Computed values

[MS-B86bl] Ba5Bi2OSe (space group P4/mmm): absorption edge at α = 10 μm⁻¹ = 1.576 eV, 589 nm reflectivity = 32.90 %, n at 589 nm = 3.233, 589 nm extinction coefficient = 1.164, n at 193 nm = 1.093, 193 nm extinction coefficient = 1.560
[PBEsol] Sr3Pb5O8 (space group I4mm): absorption edge at α = 10 μm⁻¹ = 2.275 eV, 589 nm reflectivity = 28.38 %, n at 589 nm = 3.277, 589 nm extinction coefficient = 0.097, n at 193 nm = 1.565, 193 nm extinction coefficient = 1.527
[DD-PBE0] YInC3N6 (space group #8): absorption edge at α = 10 μm⁻¹ = 4.572 eV, 589 nm reflectivity = 13.15 %, n at 589 nm = 2.138, 589 nm extinction coefficient = 0.000, n at 193 nm = 2.354, 193 nm extinction coefficient = 0.687
[sX-LDA] MgTiSi2O7 (space group #5): absorption edge at α = 10 μm⁻¹ = 5.282 eV, 589 nm reflectivity = 8.575 %, n at 589 nm = 1.828, 589 nm extinction coefficient = 0.000, n at 193 nm = 1.863, 193 nm extinction coefficient = 0.660
[r²SCAN0] chalcopyrite MgSiAs2 (space group I-42d), -4.5% biaxial strain in the (100) plane: absorption edge at α = 10 μm⁻¹ = 3.626 eV, 589 nm reflectivity = 24.29 %, n at 589 nm = 2.944, 589 nm extinction coefficient = 0.000, n at 193 nm = 2.569, 193 nm extinction coefficient = 2.860
[PBEsol] chalcopyrite CuBSe2, +0.5% biaxial strain in the (100) plane: absorption edge at α = 10 μm⁻¹ = 2.414 eV, 589 nm reflectivity = 35.31 %, n at 589 nm = 3.927, 589 nm extinction coefficient = 0.077, n at 193 nm = 2.566, 193 nm extinction coefficient = 2.126
[LDA] CaSn2Se3 (space group P-3m1): absorption edge at α = 10 μm⁻¹ = 1.619 eV, 589 nm reflectivity = 47.16 %, n at 589 nm = 5.142, 589 nm extinction coefficient = 1.095, n at 193 nm = 0.930, 193 nm extinction coefficient = 1.697
[PBEsol] BeZn5S4Te2 (space group #146): absorption edge at α = 10 μm⁻¹ = 3.031 eV, 589 nm reflectivity = 25.73 %, n at 589 nm = 3.057, 589 nm extinction coefficient = 0.072, n at 193 nm = 1.995, 193 nm extinction coefficient = 2.437
[GW (G0W0 from HSE06)] CoCl3 (cobalt(III) chloride) (space group #148): absorption edge at α = 10 μm⁻¹ = 4.697 eV, 589 nm reflectivity = 13.36 %, n at 589 nm = 2.152, 589 nm extinction coefficient = 0.000, n at 193 nm = 2.186, 193 nm extinction coefficient = 1.571
[evGW0@r²SCAN] YScO3 (space group Pnma), -2% uniaxial strain along [001]: absorption edge at α = 10 μm⁻¹ = 7.544 eV, 589 nm reflectivity = 10.28 %, n at 589 nm = 1.944, 589 nm extinction coefficient = 0.000, n at 193 nm = 2.298, 193 nm extinction coefficient = 0.000
[MGGAC] CsCaSbCl6 (space group #149), +1% biaxial strain in the (0001) plane: absorption edge at α = 10 μm⁻¹ = 4.183 eV, 589 nm reflectivity = 7.676 %, n at 589 nm = 1.766, 589 nm extinction coefficient = 0.000, n at 193 nm = 1.990, 193 nm extinction coefficient = 0.603
[mBJ] YGeTaO6 (space group #149), -3% biaxial strain in the (0001) plane: absorption edge at α = 10 μm⁻¹ = 5.835 eV, 589 nm reflectivity = 9.809 %, n at 589 nm = 1.912, 589 nm extinction coefficient = 0.000, n at 193 nm = 2.517, 193 nm extinction coefficient = 0.942
[r²SCAN+D3(BJ)] Al6TeSe2S3 (space group #156): absorption edge at α = 10 μm⁻¹ = 2.960 eV, 589 nm reflectivity = 22.48 %, n at 589 nm = 2.803, 589 nm extinction coefficient = 0.001, n at 193 nm = 2.216, 193 nm extinction coefficient = 2.348
[MS-PBEl] zircon-type ScVO4 (space group I41/amd): absorption edge at α = 10 μm⁻¹ = 3.956 eV, 589 nm reflectivity = 16.74 %, n at 589 nm = 2.385, 589 nm extinction coefficient = 0.000, n at 193 nm = 2.530, 193 nm extinction coefficient = 1.381
[PBEsol] Hg2Cd2S3Se (space group #25): absorption edge at α = 10 μm⁻¹ = 1.847 eV
[evGW0@PBEsol] Li8Se3SO16 (space group #3): absorption edge at α = 10 μm⁻¹ = 8.427 eV, 589 nm reflectivity = 4.725 %, n at 589 nm = 1.556, 589 nm extinction coefficient = 0.000, n at 193 nm = 1.674, 193 nm extinction coefficient = 0.000
[PBE0-1/3] Ga2Se3 (gallium(III) selenide) (space group #62): absorption edge at α = 10 μm⁻¹ = 4.362 eV, 589 nm reflectivity = 17.79 %, n at 589 nm = 2.459, 589 nm extinction coefficient = 0.000, n at 193 nm = 3.076, 193 nm extinction coefficient = 1.347; vs observed: Ga2Se3 (F-43m): refractive index = 2.7 (Wemple-DiDomenico fit to the index from reflectance below the gap)
[r²SCAN] CsICl6 (space group R-3), -4.5% biaxial strain in the (0001) plane, other dimensions held: absorption edge at α = 10 μm⁻¹ = 2.675 eV, 589 nm reflectivity = 20.72 %, n at 589 nm = 2.671, 589 nm extinction coefficient = 0.000, n at 193 nm = 0.821, 193 nm extinction coefficient = 0.000
[vdW-DF2] CdBe7S5Se3 (space group P3m1): absorption edge at α = 10 μm⁻¹ = 4.378 eV, 589 nm reflectivity = 19.15 %, n at 589 nm = 2.555, 589 nm extinction coefficient = 0.051, n at 193 nm = 3.555, 193 nm extinction coefficient = 2.127
[HSE06+D3(BJ)] Ga2Al3B3N8 (space group #187): absorption edge at α = 10 μm⁻¹ = 4.362 eV, 589 nm reflectivity = 11.39 %, n at 589 nm = 2.019, 589 nm extinction coefficient = 0.000, n at 193 nm = 2.438, 193 nm extinction coefficient = 0.659
[HSE06+D3] SeO2 (space group Pmc21), +1.5% biaxial strain in the (100) plane: absorption edge at α = 10 μm⁻¹ = 5.689 eV, 589 nm reflectivity = 9.526 %, n at 589 nm = 1.893, 589 nm extinction coefficient = 0.000, n at 193 nm = 2.357, 193 nm extinction coefficient = 0.882; vs observed: unstrained SeO2 (P42/mbc): refractive index = 1.76 (at 589 nm)
[CAM-B3LYP] Ba2BiTaO6 (space group #12), +0.75% uniaxial strain along [001]: absorption edge at α = 10 μm⁻¹ = 6.797 eV, 589 nm reflectivity = 10.80 %, n at 589 nm = 1.979, 589 nm extinction coefficient = 0.000, n at 193 nm = 2.422, 193 nm extinction coefficient = 0.010
[r²SCAN] Bi2S3 (bismuth sulfide) (space group #114): absorption edge at α = 10 μm⁻¹ = 2.203 eV, 589 nm reflectivity = 37.20 %, n at 589 nm = 4.111, 589 nm extinction coefficient = 0.251, n at 193 nm = 1.078, 193 nm extinction coefficient = 1.903
[GW (G0W0 from HSE06)] Li2BaSiO4 (lithium barium orthosilicate) (space group #121): absorption edge at α = 10 μm⁻¹ = 8.607 eV, 589 nm reflectivity = 6.141 %, n at 589 nm = 1.659, 589 nm extinction coefficient = 0.000, n at 193 nm = 1.815, 193 nm extinction coefficient = 0.000
[r²SCAN] Mg2ZnS2Se (space group #107): absorption edge at α = 10 μm⁻¹ = 3.567 eV, 589 nm reflectivity = 22.62 %, n at 589 nm = 2.814, 589 nm extinction coefficient = 0.027, n at 193 nm = 2.726, 193 nm extinction coefficient = 2.075
[PBEsol] BaLaFeHfO6 (space group #82) (remark: not the ground state): absorption edge at α = 10 μm⁻¹ = 2.176 eV, 589 nm reflectivity = 24.82 %, n at 589 nm = 2.936, 589 nm extinction coefficient = 0.359, n at 193 nm = 2.541, 193 nm extinction coefficient = 1.193
[DD-r²SCANH] Ca3ZnO4 (space group Amm2): absorption edge at α = 10 μm⁻¹ = 5.850 eV, 589 nm reflectivity = 6.691 %, n at 589 nm = 1.698, 589 nm extinction coefficient = 0.000, n at 193 nm = 2.003, 193 nm extinction coefficient = 0.297
[r²SCAN] Cd3MgS3Se (space group #123): absorption edge at α = 10 μm⁻¹ = 3.005 eV, 589 nm reflectivity = 25.23 %, n at 589 nm = 3.015, 589 nm extinction coefficient = 0.090, n at 193 nm = 1.839, 193 nm extinction coefficient = 1.859
[PBEsol] BaSiO3 (space group P212121), +1.2% biaxial strain in the (001) plane: absorption edge at α = 10 μm⁻¹ = 5.933 eV, 589 nm reflectivity = 8.382 %, n at 589 nm = 1.815, 589 nm extinction coefficient = 0.000, n at 193 nm = 2.368, 193 nm extinction coefficient = 0.381; vs observed: unstrained BaSiO3 (P212121): refractive index = 1.67
[r²SCAN] PbBi2Ta2O9 (space group I4/mmm), on the lattice of BaBi2Ta2O9: absorption edge at α = 10 μm⁻¹ = 3.909 eV, 589 nm reflectivity = 19.49 %, n at 589 nm = 2.581, 589 nm extinction coefficient = 0.000, n at 193 nm = 2.381, 193 nm extinction coefficient = 1.869
[r²SCAN] Mg2Hg3S5 (space group I-4m2): absorption edge at α = 10 μm⁻¹ = 2.498 eV, 589 nm reflectivity = 21.16 %, n at 589 nm = 2.663, 589 nm extinction coefficient = 0.306, n at 193 nm = 2.639, 193 nm extinction coefficient = 1.104
[HSE06] Mg2HgCdTe4 (space group #156): absorption edge at α = 10 μm⁻¹ = 3.009 eV, 589 nm reflectivity = 20.97 %, n at 589 nm = 2.661, 589 nm extinction coefficient = 0.256, n at 193 nm = 1.964, 193 nm extinction coefficient = 2.221